V4GeTe8 (F-43m, cubic) by PBEsol+DMFT => largest local d moment surviving at long times in the paramagnet 1.223 Bohr magnetons, largest instantaneous d-shell magnetic moment 2.227 Bohr magnetons, quasiparticle mass renormalization 2.667
rock-salt InP (Fm-3m), -1.5% uniaxial strain along [111] by r2SCAN-L => V/N 20.8 Å3/atom [measured: unstrained InP (F-43m): volume = 25.27 Å³/atom (diffraction)]
CuBaBSe3 (C2/m, monoclinic), at 6 GPa by HSE06 => computed minimum vertical band gap 1.377 eV
Na2SiSeO6 (R3, rhombohedral), biaxially strained by +2.25% in the (11-20) plane, cell otherwise fixed by r2SCAN0 => computed minimum vertical band gap 6.436 eV, energy difference ΔE with respect to the unstrained lattice 8.554 meV per atom, mean in-plane stress σ∥ (positive = tensile) 5.609 GPa